{"compound": "barium diselenide (BaSe2)", "space_group": "C2/c", "system": "H in an interstitial position", "method": "r2SCAN+rVV10 with HSE06 band edges", "trap level Et − Ev (−/+) [eV]": 0.75, "trap depth Ec − Et (−/+) [eV]": 0.89}
{"compound": "anticotunnite lithium oxide", "system": "vacant Li site, site 4c at 0.01 0.25 0.16", "method": "r2SCAN with HSE06 band edges", "remark": "further charges may be stable", "zero-phonon line for electron capture in charge state 0 [eV]": 6.16, "relaxation energy for electron capture in charge state 0 [eV]": 1.48, "mean phonon energy of the q → q − 1 electron-capture transition with q = 0 [meV]": 70, "HR factor S, lower limit (e⁻ capture, charge state 0)": 21.2, "classical energy barrier to non-radiative electron capture by the defect in charge state 0 [eV]": 3.69, "vertical emission energy for radiative electron capture by the 0 state [eV]": 4.68}
{"compound": "orthorhombic CaZrO3", "space_group": "Pnma", "system": "Fe on Zr's site", "method": "HSE06", "trap level Et − Ev (2−/−) [eV]": 3.81, "trap depth Ec − Et (2−/−) [eV]": 1.85}
{"compound": "Ag2CdZn3Ga2S8", "space_group": "P1", "system": "S vacancy, site 1a at 0.39 0.01 0.01, in the growth that favours it most", "method": "r2SCAN with HSE06 band edges", "remark": "further charges may be stable", "formation energy E_f of the defect with charge +2 for a Fermi level at the top of the valence band [eV]": 0.02, "formation energy E_f of the defect with charge +1 for a Fermi level at the top of the valence band [eV]": 1.53, "formation energy E_f of the defect with charge 0 for a Fermi level at the top of the valence band [eV]": 2.20, "formation energy E_f of the defect with charge -1 for a Fermi level at the top of the valence band [eV]": 4.85, "formation energy E_f of the defect with charge -2 for a Fermi level at the top of the valence band [eV]": 7.54}
{"compound": "TaTiSe4", "space_group": "P2/m", "method": "r2SCAN+rVV10", "V/N [Å3/atom]": 22.7}
{"compound": "Cu3NbSe2S2", "space_group": "Cmm2", "system": "S vacancy, in the growth that favours it most", "method": "r2SCAN with HSE06 band edges", "formation energy E_f of the defect with charge +2 for a Fermi level at the top of the valence band [eV]": 2.54, "formation energy E_f of the defect with charge +1 for a Fermi level at the top of the valence band [eV]": 2.26, "formation energy E_f of the defect with charge 0 for a Fermi level at the top of the valence band [eV]": 3.26, "formation energy E_f of the defect with charge -1 for a Fermi level at the top of the valence band [eV]": 5.29, "formation energy E_f of the defect with charge -2 for a Fermi level at the top of the valence band [eV]": 7.97}
{"compound": "Sr4LiB3N6", "space_group": "Im-3m", "system": "(211) surface, top layer half a layer of N, then half a layer of Sr2B2, N, half a layer of N and LiSr2B", "method": "r2SCAN", "outward displacement of the outermost N atoms relative to the slab centre [Å]": -0.89}
{"compound": "Mg2NiO3", "space_group": "C2/m", "system": "(111) surface, ending in MgNiO2 over Mg2O2", "method": "r2SCAN+U", "energy of filled surface states above the top of the valence band [eV]": 0.15, "bulk CBM minus lowest unoccupied surface-state energy [eV]": 0.98, "isotropic part of the surface stress tensor (positive for tension) [N/m]": 1.7}
{"compound": "CuAu-ordered Ga0.5Al0.5As", "space_group": "P-4m2", "system": "vacant Ga site", "method": "HSE06", "remark": "further charges may be stable", "trap level Et − Ev (−/+) [eV]": 0.69, "trap depth Ec − Et (−/+) [eV]": 1.16, "trap level Et − Ev (2−/−) [eV]": 0.81, "trap depth Ec − Et (2−/−) [eV]": 1.03, "trap level Et − Ev (3−/2−) [eV]": 1.19, "trap depth Ec − Et (3−/2−) [eV]": 0.66}
{"compound": "corundum-type Ta2Mg4O9", "space_group": "P-3c1", "system": "vacant O site, site 6f at 0.29 0 0.25", "method": "DD-RSH-CAM", "remark": "further charges may be stable", "ZPL position for hole capture by a center of charge +1 [eV]": 4.61, "E_rel (h⁺ capture at q = +1) [eV]": 1.54, "⟨ħω⟩ (h⁺ capture, initial q = +1) [meV]": 61, "lower limit of the Huang-Rhys parameter for hole capture at q = +1": 25.4, "classical NMP hole-capture barrier (initial charge state +1) [eV]": 1.54, "peak emission energy Eem for hole capture at charge +1 (if radiative) [eV]": 3.08}
{"compound": "Sc3YO6", "space_group": "P2_1/m", "system": "(10-1) surface, top layer 2 O, then Y, from the bulk band edges", "method": "r2SCAN", "ionization potential (IP) [eV]": 5.24}
{"compound": "ordered ZnSe0.25S0.75", "space_group": "R3m", "system": "(11-20) surface, top layer Zn4SeS3, then Zn4SeS3", "method": "r2SCAN", "isotropic part of the surface stress tensor (positive for tension) [N/m]": 0.3}
{"compound": "lanthanum ditelluride (LaTe2)", "space_group": "P4/nmm", "method": "r2SCAN+rVV10", "V/N [Å3/atom]": 31.8, "measured": "volume 31.74 Å³/atom (diffraction)"}
{"compound": "NiRhBO5", "space_group": "Cc", "system": "(110) surface, ending in O over B, O and NiO, from the bulk band edges", "method": "r2SCAN", "CBM depth below vacuum [eV]": 6.77}
{"compound": "Au4CeSi2", "space_group": "Cmmm", "system": "(110) surface, top layer Au, then Ce and, on the other side, top layer Au, then Si", "method": "r2SCAN", "mean E_surf [J/m2]": 1.20, "mean tensile surface stress averaged over in-plane directions [N/m]": 1.8}
{"compound": "H-type La2Si2O7", "space_group": "P-1", "system": "(100) surface, ending in O over Si, O, LaO, La, 6 O, LaSi, 2 Si and O", "method": "r2SCAN", "energy of filled surface states above the top of the valence band [eV]": 0.50, "bulk CBM minus lowest unoccupied surface-state energy [eV]": 0.19, "isotropic part of the surface stress tensor (positive for tension) [N/m]": 1.4}